monoclinic Ag3Cu3In2 in Pm, no. 6; LDA; density of states within about 0.2 eV of the Fermi level 0.292 states/eV per atom
tetragonal BiFeO3; GGA-PBEsol (remark: not the ground state; doubtful); density of states within about 0.2 eV of the Fermi level 0.303 states/eV per atom; spin polarisation near the Fermi level -30.10 %
delta′-LiAl3 in Pm-3m; LDA (VWN); density of states within about 0.2 eV of the Fermi level 0.324 states/eV per atom; mean Fermi velocity 11.54 10⁵ m/s
orthorhombic WTiO4 in Cmmm, no. 65, +1% biaxial strain in the (010) plane; LDA; density of states within about 0.2 eV of the Fermi level 0.646 states/eV per atom
tetragonal WNi in P4/mmm, no. 123, -3.6% biaxial strain in the (001) plane; r²SCAN (remark: doubtful: the average over energy may be far from the value at the Fermi level itself, and can even change the other way); density of states within about 0.2 eV of the Fermi level 1.010 states/eV per atom
tetragonal CuZnO2 in P-4m2, no. 115; GGA-PBE; density of states within about 0.2 eV of the Fermi level 0.596 states/eV per atom; shear modulus (Hill average) 25.38 GPa; Young's modulus (Hill average) 71.53 GPa; elastic constant C11 185.4 GPa; elastic constant C12 90.04 GPa; elastic constant C13 124.3 GPa
trigonal B2NP in P-3m1, no. 164, at 3 GPa; rVV10; density of states within about 0.2 eV of the Fermi level 0.097 states/eV per atom
monoclinic Tl2Al5 in C2/m, no. 12; PW91; density of states within about 0.2 eV of the Fermi level 0.379 states/eV per atom
tetragonal ZrTi2N3 in I4/mmm, no. 139, +2% biaxial strain in the (001) plane, other dimensions held; GGA-PBEsol; density of states within about 0.2 eV of the Fermi level 0.400 states/eV per atom; energy relative to the unstrained cell 17.22 meV/atom; mean in-plane stress, positive in tension 12.71 GPa
SnGe in P3m1; GGA-PBEsol; density of states within about 0.2 eV of the Fermi level 0.116 states/eV per atom
rhombohedral CrVO3 in R3c, no. 161; GGA-PBEsol; density of states within about 0.2 eV of the Fermi level 0.507 states/eV per atom; spin polarisation near the Fermi level -100 %; largest spin moment on one atom 2.469 μB
orthorhombic Ag5CuBi2 in Pmm2, no. 25; PW91; density of states within about 0.2 eV of the Fermi level 0.387 states/eV per atom
monoclinic PtWTe4 in P2/m, no. 10; LDA (VWN); density of states within about 0.2 eV of the Fermi level 0.625 states/eV per atom
monoclinic ordered Zr0.4Ti0.6N in C2/m, no. 12, +1.5% biaxial strain in the (001) plane, other dimensions held; GGA-PBE; density of states within about 0.2 eV of the Fermi level 0.439 states/eV per atom; energy relative to the unstrained cell 8.496 meV/atom; mean in-plane stress, positive in tension 8.382 GPa
tetragonal SrMnCoAs2 in I-4m2, no. 119, -1.6% biaxial strain in the (001) plane; RPBE (remark: doubtful); density of states within about 0.2 eV of the Fermi level 0.668 states/eV per atom; spin polarisation near the Fermi level -23.97 %; largest spin moment on one atom 2.216 μB
trigonal ordered ZrGe0.5Sn0.5 in P3m1, no. 156; r²SCAN; density of states within about 0.2 eV of the Fermi level 0.664 states/eV per atom
hexagonal MnCo3 in P-6m2, no. 187; WC; density of states within about 0.2 eV of the Fermi level 1.339 states/eV per atom; mean Fermi velocity 2.658 10⁵ m/s; spin polarisation near the Fermi level -20.23 %; largest spin moment on one atom 1.671 μB; vs experiment: Co0.75Mn0.25 (alloy, Fm-3m): ordered moment 0.6 μB (for Co, average moment)
Co2Si in P63/mmc; GGA-PBE; density of states within about 0.2 eV of the Fermi level 0.928 states/eV per atom
WReTe4, two-dimensional structure; r²SCAN; density of states within about 0.2 eV of the Fermi level 0.314 states/eV per atom
monoclinic ScTaPb2Ge2 in C2, no. 5, +4.5% biaxial strain in the (100) plane; LDA; density of states within about 0.2 eV of the Fermi level 0.491 states/eV per atom
trigonal CuGe2ZrO5 in P3m1, no. 156; GGA-PBE; density of states within about 0.2 eV of the Fermi level 0.222 states/eV per atom
hexagonal NbMoN2Br2 in P-6m2, no. 187, on the lattice of NbMoN2I2; PBE+D3(BJ); density of states within about 0.2 eV of the Fermi level 0.959 states/eV per atom
tetragonal Sc6ZnInC2 in P4/mmm, no. 123; GGA-PBEsol; density of states within about 0.2 eV of the Fermi level 0.792 states/eV per atom
Ta2VC3 in Immm, -0.75% biaxial strain in the (100) plane; LDA; density of states within about 0.2 eV of the Fermi level 0.411 states/eV per atom; energy relative to the unstrained cell 2.883 meV/atom; mean in-plane stress, positive in tension -5.509 GPa
CsCl-type ScRu; r²SCAN; density of states within about 0.2 eV of the Fermi level 0.806 states/eV per atom; mean Fermi velocity 5.839 10⁵ m/s
tetragonal ordered RuGe0.5Si0.5 in P4/mmm, no. 123; GGA-PBEsol; density of states within about 0.2 eV of the Fermi level 0.170 states/eV per atom; mean Fermi velocity 8.094 10⁵ m/s
orthorhombic Ir2PtNiSi4 in Amm2, no. 38; GGA-PBEsol; density of states within about 0.2 eV of the Fermi level 0.281 states/eV per atom
Mn2Fe4CdPb in R-3m, on the lattice of Mn2Fe4CdGe; TPSS; density of states within about 0.2 eV of the Fermi level 1.309 states/eV per atom; spin polarisation near the Fermi level -24.21 %; largest spin moment on one atom 2.212 μB
Ge2C3 in R-3m; LDA; density of states within about 0.2 eV of the Fermi level 0.159 states/eV per atom
rhombohedral TaWMoN3 in R3, no. 146; GGA-PBE; density of states within about 0.2 eV of the Fermi level 0.483 states/eV per atom
orthorhombic Ag3Cu2NiSn2 in Pmm2, no. 25, -1.5% biaxial strain in the (001) plane; r²SCAN; density of states within about 0.2 eV of the Fermi level 0.329 states/eV per atom; energy relative to the unstrained cell 3.112 meV/atom; mean in-plane stress, positive in tension -1.863 GPa
rhombohedral ordered In0.5Al0.5P0.5Sb0.5 in R3m, no. 160; GGA-PBEsol; density of states within about 0.2 eV of the Fermi level 0.079 states/eV per atom